Calculated properties

r2SCAN meta-GGA run on lanthanum vanadium oxide LaVO3 [Imma] finished: volumetric mass density = 6.544 g/cm3, mean nearest-neighbour (NN) spacing = 2.066 Å, a-axis lattice constant = 5.443 Å, lattice parameter b = 7.962 Å, unit-cell edge length c = 5.571 Å, average of the 6 shortest interatomic distances from the V site = 2.001 Å
HLE17 run on RbFeO6I [P312] finished: largest atomic spin magnetic moment = 2.021 Bohr magnetons
r2SCAN meta-GGA run on Ta-W-Mo compound Ta2WMo6 [C2/m], [001] axis strained uniaxially by -2% finished: electronic DOS in a window of about ±0.2 eV centered on the Fermi energy = 0.471 states/eV per atom, E(ε) − E(0) = 6.527 meV atom⁻¹, uniaxial stress σ (positive in tension) = -6.368 GPa
DFT (PBEsol) run on Mg3STe2 [Imm2] finished: heat of formation = -0.99 eV/atom
PET-OMat-S (machine-learned potential) run on HfPdCo [I4mm] finished: compression modulus = 143 GPa
r2SCAN+D3(BJ) run on C12H9NOS2 [P21/c], under an applied pressure of 2 GPa finished: volume = 9.6 Å³/atom; vs experiment: C12H9NOS2 (P21/c) at ambient pressure: volume 11.04 Å³/atom (100 K, diffraction)
r2SCAN+rVV10 run on molybdenum tungsten telluride MoW3Te8 [Imm2], biaxially strained by -1% in the (010) plane finished: theoretical direct band gap = 1.067 eV
r2SCAN meta-GGA run on Ag-Cu-Au-Sn compound AgCu4AuSn2 [Pmm2] finished: electronic DOS in a window of about ±0.2 eV centered on the Fermi energy = 0.254 states/eV per atom